- NaMnP in R-3m: HSE06 hybrid DFT calculated VBM–CBM gap 1.30 eV
- K2V3O8 in P4bm: r²SCAN+U calculated VBM–CBM gap 1.68 eV; vs expt.: optical gap 0.5 eV (in the basal plane, ab-plane reflectance with Kramers-Kronig analysis)
- TiTa2Si2N6 in R-3m: r2SCAN meta-GGA calculated VBM–CBM gap 0.00 eV
- TaCo2As3 in Cmcm: r²SCAN+rVV10 calculated VBM–CBM gap 0.00 eV
- La2ZnRhSe6 in P21/c: r²SCAN+rVV10 calculated VBM–CBM gap 0.89 eV
- Sc3Ge in Pnma: r2SCAN meta-GGA calculated VBM–CBM gap 0.00 eV
- Rb2K4CdP2Te in R-3m: HSE06 hybrid DFT calculated VBM–CBM gap 1.63 eV
- ScAlO3 in Cmcm: HSE06 hybrid DFT calculated VBM–CBM gap 4.46 eV
- MoRh8 in I4/mmm: r2SCAN meta-GGA calculated VBM–CBM gap 0.00 eV
- Li2ReI6 in P-31m: r2SCAN meta-GGA calculated VBM–CBM gap 1.01 eV
- CdFe2S4 in P-3m1: HSE06 hybrid DFT calculated VBM–CBM gap 1.34 eV
- CsVS2 in I4_122: HSE06 hybrid DFT calculated VBM–CBM gap 1.14 eV
- MnOF in Pmmn: r²SCAN+rVV10 calculated VBM–CBM gap 0.00 eV
- Al3Sn2F17 in P-1: HSE06 hybrid DFT calculated VBM–CBM gap 6.57 eV
- AgHgSiF7 in I2_12_12_1: HSE06 hybrid DFT calculated VBM–CBM gap 3.31 eV
- RbTlI2Br2 in Pnma: GW (G0W0 from r²SCAN) calculated VBM–CBM gap 3.87 eV